Simulation summary

r²SCAN gives tetragonal NaInS (P4/nmm, No. 129) a density of 3.81 g/cm³ and an energy above competing phases of 225 meV/atom.
r²SCAN gives CdS2O7 (P-1) an energy of formation of -1.4 eV per atom.
r²SCAN predicts that tetragonal FeS (P4₂/mnm, No. 136) has a net moment of 0.0 μB per atom.
GGA-PBE gives rhombohedral CsRb₂Ag₃Bi₂ (R3̄m, No. 166) an energy of formation of -0.3 eV per atom.
HSE predicts that rhombohedral SrZnHf₂O₆ (R3, No. 146) has a theoretical least direct gap of 5.35 eV.
r²SCAN gives rhombohedral UNSe (R3̄m, No. 166) (remark: the magnetic order is undecided) a net moment of 0.0 μB per atom.
r²SCAN gives coloradoite (HgTe) a density of 7.68 g/cm³, an energy above competing phases of -198 meV/atom, a cohesive energy of 1.57 eV/atom and a states at Fermi level of 0.005 per eV per atom. Measurements on it find a density of 8.081 g/cm³ (single crystal, 290 K) and a cohesive energy of 1.6 eV per atom (298 K).
HSE predicts that t-HfO₂ has an energy of formation of -3.6 eV per atom. In the lab, HfO2 (phase not stated) shows a formation enthalpy of -273.6 kcal/mol (298.15 K, combustion calorimetry).
r2SCAN+U gives rhombohedral Ni₂ScSbO₆ (R3, No. 146) a largest atomic moment of 1.68 μB, a magnetisation of 0.00 T and a lead of parallel spins over the best other order of -15 meV per magnetic atom. Experiment gives it an ordered moment of 1.72 μB (for Ni, 4 K, neutron powder diffraction).
r²SCAN predicts that rhombohedral AgPt₃O₆ (R3̄m, No. 166) has a net moment of 0.0 μB per atom.
r2SCAN+U gives rhombohedral Mn₂ScNbO₆ (R3, No. 146) a volume of 12 Å³ per atom.
r2SCAN+rVV10 predicts that tetragonal K₃₅F₃₉ (I4/mmm, No. 139) has an energy of formation of -2.8 eV per atom.
HSE gives orthorhombic Ra₂AgO₃ (Immm, No. 71) a density of 8.63 g/cm³.
r²SCAN predicts that Ba2YbSbO6 (Fm-3m) has a density of 7.51 g/cm³, an energy above competing phases of -132 meV/atom and a cohesive energy of 5.42 eV/atom.
r2SCAN+rVV10 predicts that KCuZrTe3 (Cmcm) has a volume of 29 Å³ per atom.
r2SCAN+rVV10 gives orthorhombic RbCuO₂ (Pmmm, No. 47) a net moment of 0.0 μB per atom.
HSE gives tetragonal Ba₃In₂S₅I₂ (I4/mmm, No. 139) a theoretical band gap of 0.1 eV.
r2SCAN+U gives cubic HgMnZrF₆ (F4̄3m, No. 216) a largest atomic moment of 4.36 μB, a magnetisation of 0.00 T and a lead of parallel spins over the best other order of -1 meV per magnetic atom.
r2SCAN+rVV10 gives monoclinic Na₂GeS₃ (Cc, No. 9) a volume of 23 Å³ per atom.
r²SCAN predicts that tetragonal BaMnBiAs (I4/mmm, No. 139) has a net moment of 0.0 μB per atom.
GGA-PBE predicts that orthorhombic K₃TaTe₄ (Cmc2₁, No. 36) has a density of 4.09 g/cm³ and a cohesive energy of 3.34 eV/atom.
HSE gives brownmillerite-type Sr₂MnGaO₅ a narrowing of the HSE06 gap on aligning the spins of 1.87 eV and a HSE06 gap with parallel spins of 1.00 eV.
GGA-PBE predicts that imiterite (Ag₂HgS₂) has a volume of 21 Å³ per atom. Experimentally, it has a volume of 20.34 Å³/atom (diffraction).
r2SCAN+rVV10 predicts that HgCdSe2 (I-42d) (remark: the crystal is unstable) has an energy given off on taking up O2 of 2.98 eV per molecule.